Simulation summary

Sr6ScAl(BO3)6 (R-3); r²SCAN; B_0: 99 GPa
cubic Ba2CeTcO6 (Fm-3m); PBEsol; maximum on-site magnetic moment: 1.37 Bohr magnetons; magnetisation μ_0M: 0.00 T; E(lowest non-FM order) − E(FM): -89 meV per magnetic atom
cubic Ta4V2C (Fd-3m); r²SCAN; D_calc: 13.33 g/cm³; formation energy with respect to competing phases: 58 meV atom⁻¹; energy of cohesion: 7.27 eV/atom; electronic density of states at the Fermi level N(E_F): 0.59 per eV per atom
Ba2Mg3F10 (C2/m); r²SCAN; calculated band gap E_g: 8.2 eV
monoclinic FeAsSe(0 1 0) surface (P21/c), spin-paired calculation; r2SCAN+rVV10; surface energy σ: 1.4 J/m2
monoclinic ordered Zr0.5Ti0.5Te2 (P2/m); r2SCAN+rVV10; D_calc: 6.18 g/cm³; formation energy with respect to competing phases: 15 meV atom⁻¹; energy of cohesion: 4.41 eV/atom; electronic density of states at the Fermi level N(E_F): 0.33 per eV per atom
triclinic Ca2AgN (P-1); PBEsol; ρ(300 K) for 8 nm × 8 nm wire: 50.5 micro-ohm cm
rhombohedral NaMgScSe3 (R3m); r²SCAN; formation energy per atom: -1.7 eV/atom
rhombohedral InAlO3 (R3c); r²SCAN; average volume per atom: 10 Å³ per atom
rhombohedral Li2Sn2Te3 (R-3m); r2SCAN, of the electrons alone, at long wavelengths; optical anisotropy Δn: 0.783; refractive index: 3.917
rhombohedral CoIr2SeS3 (R-3m); r2SCAN+rVV10; formation energy per atom: -0.4 eV/atom
hexagonal AcZnIn (P63mc), spin-orbit: if heavy; Ziman's formula (on r2SCAN's electron-phonon coupling, with PBEsol's spin-orbit correction); r2SCAN phonon-limited temperature coefficient of resistivity α at room temperature with any correction for spin-orbit coupling: 0.345 % per K
chalcopyrite zinc silicon arsenide (I-42d); r2SCANh; ε_s: 12
tetragonal Ca2Tm5S8 (I4/mmm); r²SCAN; smallest eigenvalue of the plasma frequency tensor: 4.16 eV; ω_p,mid/ω_p,max (principal values): 1; solar absorption efficiency of a flat surface: 51 %; light transmittance τ_v of a layer of thickness 200 nm under daylight illumination: 15 %; negative of the ratio of the real to the imaginary part of the permittivity at 555 nm: 0.00; reflectance at 555 nm: 4 %
tetragonal Li2PdAu (P4/mmm); r²SCAN; electrical resistivity at 300 K: 4 micro-ohm cm
trigonal HgZrHSCl (P3m1); HSE06; calculated band gap E_g: 1.1 eV
Sr2YFeO6 (P21/c); r2SCAN+U; B_0: 147 GPa
tetragonal MgCd2Sb2 (P42/nmc), temperature: 300; Boltzmann equation in r2SCAN; average lattice thermal conductivity at room temperature (r2SCAN): 0.70 W m-1 K-1; lowest principal lattice thermal conductivity at room temperature from the phonon Boltzmann equation with r2SCAN force constants: 0.61 W m-1 K-1; ratio of κ_L in the most conductive direction to that in the least conductive at room temperature (Boltzmann transport, r²SCAN): 1.22; mean ratio of phonon line width to phonon frequency at room temperature (DFT-BTE, r2SCAN): 6.51 %; proportion of κ_L due to wave-like phonon tunnelling at room temperature (Boltzmann equation, r2SCAN): 31.49 %
rock salt scandium monoselenide (Fm-3m); PBEsol; electrical resistivity at 300 K: 41 micro-ohm cm
orthorhombic ordered Hf1.5Ti0.5ON2 (Ibca); HSE06; average volume per atom: 12 Å³ per atom
orthorhombic BaOs2Si2 (Pnma); r²SCAN; modulus of elasticity in shear: 39 GPa; modulus of elasticity in tension: 107 GPa
tetragonal ZnO (zinc(II) oxide) (P42/mnm); r²SCAN; electronic contribution to the dielectric constant from r2SCAN: 4.21 [measured: ZnO (P63mc): electronic permittivity = 3.7 (optical frequencies)]
rhombohedral ScNb3O6 (R-3c); r2SCANh; ε_s: 14
rhombohedral CaTiO3 (calcium titanium oxide) (R-3); r2SCAN+U; modulus of elasticity in shear: 67 GPa; modulus of elasticity in tension: 174 GPa [measured: CaTiO3 (perovskite, Pnma): shear modulus = 104 GPa (isotropic aggregate value)]
Sr3PbHf4Ge4O20 (C2); r²SCAN; modulus of elasticity in shear: 46 GPa; modulus of elasticity in tension: 122 GPa
TlInS2 (R-3m); r²SCAN; electronic part of the relative permittivity (ε_el): 8.76; minimum optical vibrational frequency: 43 cm-1; max. Gamma-point phonon frequency (incl. LO/TO splitting): 285 cm-1; highest principal index of refraction: 3.21; ⟨Z*⟩(In): 4.03 e [measured: TlInS2 (C2/c): electronic permittivity = 6.55 (in the basal plane, 300 K, Wemple-DiDomenico fit to the visible and near-infrared index)]
tetragonal ZnGa2TiN4 (I-42m), temperature: 300; r²SCAN; LTC in the direction of easiest heat flow at room temperature from the phonon Boltzmann equation at the r2SCAN level: 60.40 W m-1 K-1; r2SCAN-BTE orientationally averaged lattice thermal conductivity at room temperature in the isotopically pure limit: 64.13 W m-1 K-1; r2SCAN BTE 4ph share of heat-carrying phonon scattering at room temperature: 3.7 %; cutoff MFP giving half of the total lattice thermal conductivity at room temperature by the BTE with the r2SCAN meta-GGA: 233.0 nm; aa component of the lattice thermal conductivity tensor at room temperature (BTE with r2SCAN force constants): 60.40 W m-1 K-1; r2SCAN lattice thermal conductivity κ_L in the b direction at room temperature from the phonon Boltzmann equation: 60.40 W m-1 K-1
rhombohedral B6TeO12 (R-3); r²SCAN; formation energy per atom: -2.2 eV/atom
orthorhombic ZnBe2Te3 (Cmc21); r²SCAN; modulus of elasticity in shear: 35 GPa; modulus of elasticity in tension: 88 GPa
CrB-type ScSi (Cmcm), (101) surface; r²SCAN; E_vac − E_F: 4.1 eV
monoclinic LiAl2F7(1 1 1) surface (C2/c); r²SCAN; surface energy σ: 0.8 J/m2
LaCd2ZnP3 (Cmcm), temperature: 300; r²SCAN; LTC in the direction of easiest heat flow at room temperature from the phonon Boltzmann equation at the r2SCAN level: 6.74 W m-1 K-1; r2SCAN-BTE orientationally averaged lattice thermal conductivity at room temperature in the isotopically pure limit: 4.99 W m-1 K-1; r2SCAN BTE 4ph share of heat-carrying phonon scattering at room temperature: 7.7 %; cutoff MFP giving half of the total lattice thermal conductivity at room temperature by the BTE with the r2SCAN meta-GGA: 25.4 nm; aa component of the lattice thermal conductivity tensor at room temperature (BTE with r2SCAN force constants): 6.74 W m-1 K-1; r2SCAN lattice thermal conductivity κ_L in the b direction at room temperature from the phonon Boltzmann equation: 6.68 W m-1 K-1